Computed values

Within DFT (PBEsol), CdZnMo2O8 in P2, #3 (+1.6% isotropic strain within the (100) plane) is found to have a longest center-to-vertex distance in the Zn coordination polyhedron of 2.389 angstrom and an out-of-plane strain ε⊥ for the (100) orientation of -1.584 %. Within PET-OMat-S (machine-learned potential), Be5Pd in F-43m, #216 ((110) in-plane biaxial strain of +1%, no out-of-plane cell relaxation) is found to have an E_strained − E_unstrained of 2.035 meV/atom and a mean biaxial stress (tension positive) of 3.573 GPa. Within DFT (PBE), Mg2Pb3Se5 in I4/mmm, #139 (+1.6% [100] uniaxial strain) is found to have an average electron effective mass of 0.22 mₑ. Within MACE-MPA-0 (machine-learned potential), CoNiAl2 in P3m1 is found to have a volume per atom of 12.9 Å³ per atom. wurtzite ZnS in P63mc (-1.5% uniaxial strain along [1-100]) was studied in GLLB-SC, where its hole conductivity effective mass (directional harmonic mean) equals 0.559 mₑ. Experiment gives unstrained ZnS (P63mc) a hole mass of 1.4 m_e (along c, top). W6PtAl in P-4m2 was studied in vdW-DF-C09, where its calculated VBM–CBM gap equals 0.00 eV. In3AlGa2N6 in P31m (+1.5% uniaxial strain along [0001]) was studied in DFT (PBE), where its hole conductivity effective mass (directional harmonic mean) equals 0.257 mₑ. GaVO4 in Cmmm was studied in PBE+U, where its hole conductivity effective mass (directional harmonic mean) equals 1.810 mₑ. SrTi2SnO6 in P4/mmm, #123 was studied in MACE-MPA-0 (machine-learned potential), where its volume per atom equals 12.3 Å³ per atom. Pt2Si in I4/mmm, #139 (+0.5% [001] uniaxial strain) was studied in DFT (PBE) (remark: without LO-TO splitting), where its highest Γ-point phonon frequency equals 321 cm⁻¹. fluorite-type SiO2 was studied in DFT (PBE) (remark: without LO-TO splitting), where its highest Γ-point phonon frequency equals 602 cm⁻¹. Experimentally, SiO2 (P42/mnm) has a highest zone-centre phonon of 966.2 cm⁻¹ (Raman). Within DFT (PBE), HgSnSe2 in R-3m, #166 is found to have a minimum optical phonon frequency ω_min at the Γ point (imaginary modes negative) of 56.96 cm⁻¹. Within DFT-LDA, ScGe2SbTe5 in P3m1, #156 (remark: doubtful: it includes the strain energy of another functional's geometry) is found to have a formation energy from the elements of -0.42 eV per atom. GeSi4 in R3m, #160 ((10-10) in-plane biaxial strain of +2%, no out-of-plane cell relaxation) was studied in DFT (PBEsol), where its average electron effective mass equals 0.27 mₑ. Within DFT (PBE), Sc5InN6 in P-3m1, #164 is found to have a hole conductivity effective mass (directional harmonic mean) of 0.385 mₑ. Cd2STe in P-4m2 (+1% biaxial strain in the (110) plane) was studied in Stillinger-Weber (force field) (remark: without LO-TO splitting), where its highest Γ-point phonon frequency equals 359 cm⁻¹.